Simulation summary

Al4Ce in I4/mmm
functional: LDA
magnetic moment per atom: 0.11 Bohr magnetons per atom

O6PbSnSrTi in I-4
functional: PBEsol
electron effective mass m*: 0.56 m_0

K3Li3Bi2 in P-6m2
functional: PBEsol
remark: doubtful: the gap is so narrow that the bands may be inverted
harmonic mean of the directional hole effective masses: 0.172 m_0

LaO7Ta2Tl in P4/mmm
functional: PBEsol
remark: doubtful
harmonic mean of the directional hole effective masses: 1.344 m_0

Ga5InTe6, 2D sheet
functional: PBEsol+D3(BJ)
E_vac − E_CBM: 3.64 eV

AlBi2Cl2Pd3 in I-4m2, pressurized to 1 GPa
functional: PBE+D3(BJ)
lattice parameter along the a axis: 3.604 Å
c: 26.23 Å
ρ: 8.137 g/cm³
average nearest-neighbor distance ⟨dNN⟩: 2.691 Å
shortest Cl nearest-neighbour distance: 2.765 Å
longest Cl bond length in the first coordination shell: 2.765 Å

Al2Mo3Nb3 in R32, (0001) biaxial strain, ε = -2%
functional: revPBE
N(E) within ~0.2 eV of EF: 1.013 states/eV per atom
elastic strain energy: 12.72 meV/atom
average in-plane stress (tensile positive): -6.205 GPa

Al3GaN6Sc2 in Amm2
functional: r²SCAN
harmonic mean of the directional hole effective masses: 0.474 m_0

HfO4Sn in P21/c
functional: PBEsol
⟨dNN⟩ (Sn site, 6-fold coordination): 2.076 Å

Cl2NbS2 in C2/m
functional: r2SCAN+D3(BJ)
shortest S nearest-neighbour distance: 2.000 Å
longest S bond length in the first coordination shell: 2.000 Å

AsCCsY2 in P4mm, (001) biaxial strain, ε = +0.5%
functional: WC
calculated direct gap Eg,dir: 0.370 eV

Ta5TiC6 in C2/m, -1.5% biaxial strain in the (001) plane
functional: r²SCAN
longest Ti bond length in the first coordination shell: 2.194 Å
strain perpendicular to the (001) plane: 1.006 %

Sn2CS in P63/mmc
functional: PET-OMAD-S (machine-learned potential)
lowest zone-center optical phonon frequency (negative if imaginary): 21.03 cm-1

ordered AgBr0.5I0.5 in C2/m
functional: GFN1-xTB (tight binding)
electron effective mass m*: 0.42 m_0

ordered SnS0.5Se0.5 in R-3m, (11-20) biaxial strain, ε = -1%
functional: PBEsol
average volume per atom: 24.7 Å³/atom

O8Ru2VW in Cmmm
functional: r²SCAN
formation energy from the elements: -1.80 eV atom⁻¹

CoInPdZn in F-43m, pressurized to 4 GPa
functional: PBEsol
lattice parameter along the a axis: 6.106 Å
ρ: 10.08 g/cm³
average nearest-neighbor distance ⟨dNN⟩: 2.644 Å
⟨dNN⟩ (Zn site, 8-fold coordination): 2.644 Å

cubic perovskite O3PbTi
functional: LDA
average volume per atom: 11.8 Å³/atom
measured: O3PbTi (P4mm): volume 12.63 Å³/atom (diffraction)

Mg2O3Zn in P-3m1, +2.4% (0001) biaxial strain, out-of-plane dimension fixed
functional: LDA
static k value: 16.0

Co3Fe3Si2 in R3m
functional: r²SCAN
magnetic moment per atom: 1.38 Bohr magnetons per atom
measured: Fe1.5Co1.5Si (alloy, Fm-3m): saturation moment per atom 1.405 μB (1.8 K, SQUID magnetometry)

In3LuMgZn3 in P-4m2
functional: PBEsol
formation energy from the elements: -0.16 eV atom⁻¹

α-BrNTi, (001) biaxial strain, ε = -1.5%
functional: LDA
remark: doubtful
electron effective mass m*: 0.25 m_0

CaMgCuO3 in Imm2, at 8 GPa
functional: PBEsol
average volume per atom: 10.5 Å³/atom

NbO8Ta2V in Cmm2, +2% (001) biaxial strain, out-of-plane dimension fixed
functional: PBEsol
average nearest-neighbor distance ⟨dNN⟩: 2.019 Å
shortest O nearest-neighbour distance: 1.995 Å
longest O bond length in the first coordination shell: 2.123 Å

ordered In0.2Ga0.6Al0.2Sb in R3m
functional: PET-OMAD-S+D3(BJ) (machine-learned potential)
average volume per atom: 28.8 Å³/atom

O5Ta2 in Cm, strained +1.5% in shear between [010] and [001]
functional: PBEsol
calculated band-gap energy: 3.06 eV
measured: unstrained O5Ta2 (Amm2): band gap 4.0 eV (powder, diffuse reflectance)

Pb3STe2 in I4/mmm, +1.6% (001) biaxial strain, out-of-plane dimension fixed
functional: HSE03
calculated direct gap Eg,dir: 0.740 eV

YCrO3 in Pnma, spins ferromagnetic
functional: LDA (VWN)+U
magnetic moment per atom: 0.60 Bohr magnetons per atom

ordered TaMoS2.5Se1.5 in Pm, (001) biaxial strain, ε = -1%
functional: PBE+D3(BJ)
average volume per atom: 18.7 Å³/atom

wurtzite GaN in P63mc
functional: CHGNet 0.3.0 (machine-learned potential)
second-order elastic constant C44: 63.67 GPa
isotropic Poisson ratio (VRH): 0.373
Vickers hardness HV from an empirical formula: 9.695 GPa
speed of sound (longitudinal, polycrystalline): 7.298 km s⁻¹
polycrystalline transverse sound velocity: 3.284 km s⁻¹
Debye temperature from elastic constants: 486.0 K
measured: C44 105 GPa (wurtzite, single crystal, bulk), Poisson's ratio 0.23 (wurtzite), Vickers hardness 12 GPa, longitudinal speed of sound 8 km/s (wurtzite), transverse speed of sound 4.44 km/s (from the single-crystal elastic constants), Debye temperature 600 K (wurtzite)

ordered Si0.25Ge0.75 in P-4m2, -3% (001) biaxial strain, out-of-plane dimension fixed
functional: PBEsol
remark: doubtful: the gap is so narrow that the bands may be crossed or inverted
calculated direct gap Eg,dir: 0.582 eV

InAlSb2 in Cm, -1% uniaxial strain along [010]
functional: PBEsol
average volume per atom: 25.3 Å³/atom